DFT results

Formula & Space group & System & Functional & Remark & Result & observed \\
\hline
Ba$_{2}$In$_{3}$GaO$_{8}$ & R$\bar{3}$m & - & r2SCAN+D4 & - & calculated VBM–CBM gap 1.96 eV & - \\
Nb$_{2}$TiVS$_{8}$ & Cmmm & - & DFT-PBEsol & - & V/N 18.8 Å3/atom & - \\
BaCaAsF & P4/nmm & - & SevenNet-l3i5+D3(BJ) (machine-learned potential) & - & formation energy from the elements -2.16 eV atom⁻¹ & - \\
luzonite Cu$_{3}$AsS$_{4}$ & - & point defect O$_{S}$, on 1 of 16 sublattice sites & DFT (r2SCAN) & - & lattice parameter a 5.258 Å; unit-cell edge length c 10.36 Å; mean dopant–neighbour distance over the 4 closest atoms 2.303 Å; volumetric strain based on volume per atom -1.239 % & - \\
Ca2LuSbO6 & R-3 & neutral Ca vacancy, 40-atom cell, from the pure elements & AM05 & doubtful: it includes the strain energy of another functional's geometry & defect formation energy 8.83 eV & - \\
Ta$_{4}$RhCo & P4/mcc & (101) surface plane, film 3.9 angstroms in thickness & DFT (r2SCAN) & - & surface energy σ 2.79 J/m2 & - \\
Co2WSi2 & I4/mmm & Ti substituting for W, 1 in 5 & hybrid DFT (HSE06) & - & energy of substitution -2.85 eV & - \\
FeNi$_{7}$ & I4/mmm & neutral point defect V$_{Fe}$, Fe-rich case, periodic cell with 32 atoms & DFT (r2SCAN) & - & defect formation energy 2.07 eV & - \\
PdCd & P4/mmm & (110) surface, 4.2 Å film & mBEEF & doubtful: it includes the strain energy of another functional's geometry & surface energy σ 0.93 J/m2 & - \\
Al$_{2}$Si$_{2}$O$_{7}$ & P2$_{1}$/c & (010) surface plane, film 4.7 angstroms in thickness & DFT (r2SCAN) & - & surface energy σ 0.97 J/m2 & - \\
Hf$_{4}$ZrTiN$_{6}$ & P3 & neutral point defect N$_{i}$, 36-atom supercell, elemental reference states & optPBE-vdW & doubtful: it includes the strain energy of another functional's geometry & defect formation energy 2.98 eV & - \\
KN2O2SF5 & P21/m & P substituting for O (2-fold site), 1 in 8 & HSE06+D3(BJ) & - & calculated largest E$_{g}$ near the Fermi energy 2.513 eV; calculated highest occupied to lowest unoccupied eigenvalue gap 2.513 eV; net spin magnetic moment per cell 1 Bohr magnetons; largest atomic spin magnetic moment 0.265 Bohr magnetons & - \\
MgHfO$_{3}$ & R$\bar{3}$ & (10$\bar{1}$1) surface plane, film 4.4 angstroms in thickness & mTASK & doubtful: the result may have an error that comes from the set-up or the analysis & calculated VBM–CBM gap 5.39 eV & - \\
Pt$_{3}$Sn & P6$_{3}$/mmc & - & hybrid DFT (HSE06) & - & calculated VBM–CBM gap 0.00 eV & - \\
CaHgO$_{2}$ & P6$_{3}$/mmc & (11$\bar{2}$0) surface plane, film 3.6 angstroms in thickness & HISS & - & calculated E$_{g}$^dir 5.089 eV & - \\
CaMgAg4In2 & C2/m & - & PET-OMat-S (machine-learned potential) & doubtful & V/N 20.9 Å3/atom & - \\
LiNaPb$_{2}$Br$_{5}$Cl & P1 & - & PBEsol+D3(BJ) & doubtful: it includes the strain energy of another functional's geometry & mixing energy relative to LiNaPb$_{2}$Cl$_{6}$ and LiNaPb$_{2}$Br$_{6}$ in the R3 structure 0.584 meV/atom & - \\
Ti$_{2}$CoIn & C2/m & (110) surface plane, film 9.0 angstroms in thickness & DFT-PBEsol & - & calculated VBM–CBM gap 0.00 eV & - \\
MnAu$_{2}$Zn & Fm$\bar{3}$m & (110) surface plane, film 6.6 angstroms in thickness & hybrid DFT (HSE06) & doubtful: it includes the strain energy of another functional's geometry & surface energy σ 0.92 J/m2 & - \\
AgAlS$_{2}$ & P3m1 & point defect Na$_{Ag}$, on 1 of 9 sublattice sites & HISS & - & calculated largest E$_{g}$ near the Fermi energy 3.476 eV; calculated highest occupied to lowest unoccupied eigenvalue gap 3.476 eV & undoped AgAlS2 (I-42d): band gap 3.13 eV (single crystal, room-temperature gap) \\
HfAgZn & P-6m2 & (11-20) surface, 4.5 Å film & hybrid DFT (HSE06) & doubtful: it includes the strain energy of another functional's geometry & surface energy σ 1.32 J/m2 & - \\
Ba$_{2}$Ga$_{4}$PSe$_{7}$ & C222 & closely spaced dopants & r2SCAN+D3(BJ)-ATM & - & net spin magnetic moment per cell 2 Bohr magnetons; largest atomic spin magnetic moment 0.450 Bohr magnetons & - \\
MoPd$_{8}$ & I4/mmm & - & DFT-PBEsol & - & density of states within about 0.4 eV of the Fermi energy 0.941 states/eV per atom & - \\
TaTe$_{4}$I & P$\bar{1}$ & nanosheet, 2-layer stack & HSE06+D3 & - & energy of cleavage 0.25 J/m2 & - \\
Fe3CoNi6 & P21/m & (010) surface, 4.0 Å film & WC & - & density of states within about 0.2 eV of the Fermi energy 1.063 states/eV per atom; spin polarisation in the vicinity of the Fermi level -68.70 %; largest atomic spin magnetic moment 2.994 Bohr magnetons & - \\
Hf$_{6}$RuGa$_{2}$ & P$\bar{6}$2m & neutral point defect V$_{Ga}$, 27-atom supercell & DFT (r2SCAN) & - & average outward movement of the atoms coordinating the defect site -0.011 Å; largest displacement of a host atom 0.177 Å & - \\
orthorhombic AgInSe$_{2}$ & - & (010) surface plane, film 4.3 angstroms in thickness & hybrid DFT (HSE06) & - & EA 3.66 eV & - \\
Sc$_{3}$ZnN & Cmcm & (110) surface plane, film 12.5 angstroms in thickness & DFT (r2SCAN) & - & electron work function 3.00 eV & - \\
GaAlAsSb & Pmc2$_{1}$ & (010) surface plane, film 7.2 angstroms in thickness & TASK & - & IP 4.78 eV & - \\
LaYSc$_{2}$O$_{6}$ & Pmn2$_{1}$ & (010) surface plane, film 11.5 angstroms in thickness & HISS+SOC & - & calculated VBM–CBM gap 5.42 eV & - \\
MgHfZnCd & Pmmm & - & GAM & - & V/N 20.0 Å3/atom & - \\
Ni$_{2}$CuTe$_{2}$S$_{4}$ & Cm & - & r2SCAN+D3(BJ) & - & density of states within about 0.4 eV of the Fermi energy 0.525 states/eV per atom & - \\